ScSbSe2Te (R3m), two-dimensional crystal, 1-layer-thick film by LDA (remark: doubtful) => conduction band minimum below the vacuum level 5.25 eV
ZrTiO4 (zirconium titanium oxide) (I-4m2), (100) face, film 3.9 angstroms in thickness by PBE => ionization energy 7.19 eV
HfNiSi2 (hafnium nickel silicide) (Pmn21), (100) face, film 7.7 angstroms in thickness by PBE => surface energy γ 1.34 J m-2
Co2TiSnO6 (R3) by PBE => magnetization M 0.60 Bohr magnetons per atom
GaScO3 (gallium scandium oxide) (P3m1) by SevenNet-l3i5+D3(BJ) (machine-learned potential) => volume 11.9 Å^3/atom
ZrMo2O8 (zirconium molybdenum oxide) (P-3m1) by vdW-DF-cx => volume 15.5 Å^3/atom; vs experimental value: ZrMo2O8 (C2/c): volume = 13.00 Å³/atom (diffraction)
As2Te3 (C2/m), two-dimensional crystal, 1-layer-thick film by HSE06 => theoretical minimum direct band gap 1.203 eV; vs experimental value: bulk As2Te3 (monoclinic, C2/m): band gap = 1.0 eV (0 K)
Ge7Si (Cmm2), neutral O interstitial, 32-atom host supercell, Ge-rich regime by SevenNet-l3i5 (machine-learned potential) => energy of formation -1.73 eV
CsCl-type CoSi (Pm-3m), Ru substituting for Co, 1 in 16 by PBE (remark: doubtful) => M_tot per cell 9.305 μB
Hf2TaTiSi8 (hafnium tantalum titanium silicide) (Pm) by PET-MAD-S 1.6 (machine-learned potential) => volume 15.2 Å^3/atom
orthorhombic MgSiN2 (Pna21), (100) surface, 5.3 Å film by PBEsol => surface energy γ 1.86 J m-2
half-Heusler TiNiSi, (110) face, film 9.8 angstroms in thickness by PBEsol => mean distance to the closest neighbouring atom 2.328 Å, film thickness t from the outermost nuclear positions 7.800 Å, shortest nearest-neighbor distance 2.284 Å
AlWCN (P3m1), (11-20) face, film 6.2 angstroms in thickness by PBE => WF 4.25 eV
Al-Cu compound Al2Cu (P-3m1), (0001) face, film 12.4 angstroms in thickness by optB88-vdW => average DOS within approximately ±0.2 eV of the Fermi level 0.416 states/eV per atom
YLuSc2O6 (yttrium lutetium scandium oxide) (R3) by PBEsol => density 5.667 g/cm3, mean distance to the closest neighbouring atom 2.112 Å, a-axis lattice constant 5.590 Å, lattice parameter c 14.61 Å, mean nearest-neighbour (NN) distance of scandium for a coordination number of 6 2.133 Å, mean nearest-neighbour (NN) distance of lutetium for a coordination number of 6 2.213 Å
LaNiPt4 (Cmmm) by PBE => E_form -0.69 eV/atom